Calculated properties

* Ir3Si (I4/mcm), under biaxial strain of +4.5% in the (001) plane: MS1 atomic volume 14.1 Å³/atom
* Cu3Cr (Pmmn): DFT-PBEsol atomic volume 12.1 Å³/atom
* C6H8Cl2N2Ni (P2/c), pressurized to 4.5 GPa: r²SCAN+rVV10 atomic volume 9.2 Å³/atom
* Cd2AgCu3Si2Se8 (C2): DFT-PBEsol atomic volume 22.6 Å³/atom
* HfMoNb (P4/nmm): SCAN+rVV10 atomic volume 17.9 Å³/atom
* Zr6AlGa2N3 (C2/m): DFT (r2SCAN) atomic volume 16.2 Å³/atom
* Al4As3Sb (R3m), +1% [0001] uniaxial strain: N12 atomic volume 23.9 Å³/atom
* Na2SiSe3 (Cmc21), +0.5% biaxial strain in the (001) plane: hybrid DFT (HSE06) atomic volume 28.1 Å³/atom
* Rb2MnI6 (Fm-3m): DFT (r2SCAN) atomic volume 40.4 Å³/atom
* Al2SeSCl2 (Pm), -1.2% uniaxial strain along [010]: r²SCAN+D3(BJ) atomic volume 24.2 Å³/atom
* Mo2Hf3Se9Te (P3m1), pressurized to 2 GPa: BEEF-vdW atomic volume 23.4 Å³/atom
* C10H10AuN2S8 (P-1): r²SCAN+D3(BJ) atomic volume 13.2 Å³/atom; vs experiment: volume = 13.30 Å³/atom (150 K, diffraction)
* GaAg2SbSe4 (Cmme): DFT-PBEsol atomic volume 21.3 Å³/atom
* NaAlS2 (R-3m): hybrid DFT (HSE06) atomic volume 21.3 Å³/atom
* Hf2PbSr3O9 (P-3m1): DFT (r2SCAN) atomic volume 14.2 Å³/atom
* Al2CuCo3 (P3m1), pressurized to 4.5 GPa: DFT-PBEsol atomic volume 11.4 Å³/atom
* Co4Hf3Ge4 (Immm): DFT-PBEsol atomic volume 14.4 Å³/atom
* MoHf4CN4 (I4mm): MS0 atomic volume 11.4 Å³/atom
* anatase-type SnO2 (I41/amd): MACE-MPA-0 (machine-learned potential) atomic volume 14.1 Å³/atom; vs experiment: SnO2 (P42/mnm): volume = 11.91 Å³/atom (diffraction)
* MgTi2B6 (P6/mmm): GAM atomic volume 8.3 Å³/atom
* ZnBa2P2 (Cmc21): PET-OMAD-S (machine-learned potential) atomic volume 28.9 Å³/atom
* Ga2NbZr3C2 (P-3m1), P-3m1 configuration, 0% heteroatomic pairs: MACE-MPA-0 (machine-learned potential) atomic volume 16.4 Å³/atom
* Ni6TiHf3 (Amm2): DFT (r2SCAN) atomic volume 14.1 Å³/atom
* GaNbTiHf (P4mm): hybrid DFT (HSE06) atomic volume 18.0 Å³/atom